Computed values

Calculations on HgZnTe2 (I-42d) with HSE06 yield a theoretical smallest direct gap of 0.955 eV.

Calculations on orthorhombic K3AuO2 (Ibam, orthorhombic) with r2SCAN yield an electron effective mass of 1.08 electron masses.

With rMS-RPBEl, we obtain for tetragonal Ca2LaY (P4mm, tetragonal) a theoretical band gap of 0.00 eV.

When AuCu (P4/mmm) is measured, the volume is 14.39 Å³/atom (diffraction). Calculations on L11 AuCu with r2SCAN (remark: doubtful: two programs disagree under PBEsol) yield a volume of 14.8 Å³ per atom.

With r2SCAN, we obtain for epsilon-Cu3Sn (Pmmn) (-1.2% biaxial strain in the (010) plane) (remark: without LO-TO splitting) a highest zone-center phonon of 229 cm⁻¹.

Calculations on In3Al2As5 (I-4m2) with r2SCAN yield a shear modulus (Hill average) of 34.37 GPa, a Young's modulus (Hill average) of 87.63 GPa, an elastic constant C11 of 118.4 GPa, an elastic constant C12 of 27.07 GPa and an elastic constant C13 of 49.50 GPa.

Calculations on triclinic PbHg2MgTe3S (P1, triclinic) with PET-MAD-S 1.6 (machine-learned potential) yield an elastic Debye temperature of 109.0 K.

With PBEsol, we obtain for hexagonal Sc2AsTe (P6_3/mmc, hexagonal) (-2% equibiaxial strain in (0001)) a density of states within about 0.2 eV of the Fermi level of 0.505 states/eV per atom, an energy relative to the unstrained cell of 7.397 meV/atom and a mean in-plane stress, positive in tension of -2.810 GPa.